According to HSE12s+SOC, monoclinic Al₂Cs₂P₂S (C2/m) ((001) in-plane biaxial strain of -1%) has an average volume per atom of 27.5 Å³ per atom.

According to MACE-MPA-0 (machine-learned potential), beta-magnesium pyrovanadate (uniaxially strained by +1.6% along [100]) has an average volume per atom of 12.9 Å³ per atom. As measured, unstrained Mg2V2O7 (P-1) has a volume of 12.13 Å³/atom (diffraction).

At the PET-OMAD-S+D3(BJ) (machine-learned potential) level, tetragonal TiAg₄Te₄ (I-42m) ((110) in-plane biaxial strain of -3%) shows an average volume per atom of 26.2 Å³ per atom.

At the r2SCAN+D3(BJ) level, monoclinic Bi₂S₂Te (C2/m) shows an average volume per atom of 28.8 Å³ per atom.

At the HSE level, orthorhombic CoGa₂Ta (F222) shows an average volume per atom of 14.2 Å³ per atom.

At the rev-vdW-DF2 level, tetragonal Au₃Sc₂Y (P4/mmm) shows an average volume per atom of 20.4 Å³ per atom.

At the PET-MAD-S 1.6 (machine-learned potential) level, SrAlF6 (Fm-3m) (+1.2% biaxial strain in the (001) plane) shows an average volume per atom of 18.9 Å³ per atom.

At the SevenNet-l3i5 (machine-learned potential) level, Pb4HgZnTe6 (P3m1) shows an average volume per atom of 42.0 Å³ per atom.

According to BEEF-vdW, SrLaAgSe3 (Cmcm) has an average volume per atom of 28.6 Å³ per atom.

According to PET-MAD-S 1.6 (machine-learned potential), Ca2PtIn (P4/mmm) has an average volume per atom of 24.3 Å³ per atom.

At the DFT-LDA level, tetragonal AuZrGe₂ (P4/nmm) shows an average volume per atom of 17.3 Å³ per atom.

According to vdW-DF2, β-gallium oxide (C2/m) (uniaxially strained by -1.6% along [100]) has an average volume per atom of 11.5 Å³ per atom. Measurements on unstrained Ga2O3 (C2/m) find a volume of 10.44 Å³/atom (273 K, diffraction).

According to r²SCAN, chalcopyrite silver gallium selenide has an average volume per atom of 24.9 Å³ per atom. When it is measured, the volume is 24.26 Å³/atom (diffraction).

According to r²SCAN, In2Ga2NSb3 (P3m1) has an average volume per atom of 27.4 Å³ per atom.

According to r2SCAN+D3(BJ), monoclinic PtZrSe₂Te₂ (Pm) has an average volume per atom of 25.6 Å³ per atom.

At the r²SCAN level, monoclinic Hg₂Zn₃CdS₅Se (Cm) ((001) in-plane biaxial strain of +3.6%) shows an average volume per atom of 23.9 Å³ per atom.

According to r2SCAN+D3(BJ), monoclinic fluorosulfuryl azide (Cc) (under an applied pressure of 0.5 GPa) has an average volume per atom of 13.4 Å³ per atom.

At the MACE-MPA-0 (machine-learned potential) level, tetragonal Al₄Co₃Ru (P4/mmm) shows an average volume per atom of 12.1 Å³ per atom.

According to AM05, tetragonal PbZr₃O₈ (I-42m) has an average volume per atom of 11.6 Å³ per atom.

At the GGA-PBEsol level, trigonal ordered HgS₀.₇₅Te₀.₂₅ (P3m1) shows an average volume per atom of 27.5 Å³ per atom.

At the OFR2 level, orthorhombic SnSi₄C (Imm2) shows an average volume per atom of 18.4 Å³ per atom.

At the GGA-PBEsol level, NiAs-type SnIr shows an average volume per atom of 19.2 Å³ per atom. Experimentally, it has a volume of 19.05 Å³/atom (diffraction).

At the SevenNet-0 (machine-learned potential) level, cubic CoSbTe (P2₁3) shows an average volume per atom of 20.6 Å³ per atom.

At the r²SCAN level, Re3Si4 (I4/mmm) (at 8 GPa) shows an average volume per atom of 12.6 Å³ per atom.